First-principles data

crystal; space group; case; functional; average volume per atom [A^3/atom]; measured
Ta2Co; I4/mcm; +1% biaxial strain in the (001) plane; EAM (force field); 16; unstrained Ta2Co (I4/mcm): volume 15.49 Å³/atom (diffraction)
greenockite (CdS); -; -1.5% biaxial strain in the (0001) plane; Stillinger-Weber (force field); 24; unstrained CdS (P63mc): volume 25.12 Å³/atom (diffraction)
PtCo10Fe3; P3m1; -1% biaxial strain in the (0001) plane; EAM (force field); 11; -
SnPbBa2O6; P4/mmm; +3% biaxial strain in the (001) plane; PBE; 16; -
HfZrN; Cmmm; +1% uniaxial strain along [010]; vdW-DF-cx; 16; -
GeO2; Pccn; +1.5% biaxial strain in the (001) plane; PET-OMAD-S+D3(BJ) (machine-learned potential); 16; unstrained GeO2 (P42/mnm): volume 9.26 Å³/atom (diffraction)
GeSi2N4; P2_1/m; +0.8% uniaxial strain along [001]; PET-OMAD-S (machine-learned potential); 11; -
Cu2AgTaTi; I4mm; -; MACE-MPA-0 (machine-learned potential); 15; -
AlGa2P2Sb; P3m1; -; r2SCAN; 23; -
In2GaBN4; Cm; at 4 GPa; PET-OMAD-S (machine-learned potential); 12; -
SbNbSe4; Cmmm; -; PET-OMAD-S (machine-learned potential); 26; -
Cd3Se2Te; P6_3mc; -; PET-OMAD-S+D3(BJ) (machine-learned potential); 29; -
hcp Ag; -; +1% uniaxial strain along [0001]; r2SCAN; 17; unstrained Ag (P63/mmc): volume 17.81 Å³/atom (diffraction)
TaPtSi; F-43m; -; MS2; 18; -
ordered Ga0.25Al0.75N; P1; Cm order with 42% unlike pairs; PET-MAD-S 1.6 (machine-learned potential); 11; -
MoTaTe4; P-3m1; -; rev-vdW-DF2; 26; -
AlPb2NbO6; Pmm2; -; SevenNet-0+D3(BJ) (machine-learned potential); 13; -
CeC; Fm-3m; -; PBE+D3; 17; -
sinoite (Si2N2O); -; -0.5% uniaxial strain along [001]; PET-OMAD-S+D3(BJ) (machine-learned potential); 12; unstrained Si2N2O (Cmc21): volume 11.82 Å³/atom (diffraction)
PbSiPAs; R3m; at 8 GPa; LDA; 20; -
Cu5AgI6; Pm; +0.75% uniaxial strain along [010]; GFN1-xTB (tight binding); 31; -
Pb3Mg2S4Se; Imm2; +3% biaxial strain in the (001) plane; PBEsol; 24; -
3R-MoSe2; R3m; -; optB88-vdW; 22; -
NbP; P6_3/mmc; started as NiAs type; PBEsol; 16; -